crystal & space group & functional & remark & result & observed \\
\hline
ZnCu2SiTeSe3 & Cm & r2SCAN meta-GGA & - & lattice thermal conductivity in its best direction at 300 K by the Boltzmann equation in r2SCAN 5.51 W/(m K) & - \\
tetragonal TiBaO3 & - & r2SCAN meta-GGA & without LO-TO splitting & highest zone-center phonon 555 cm-1 & highest zone-centre phonon = 515 cm⁻¹ (single crystal, Raman) \\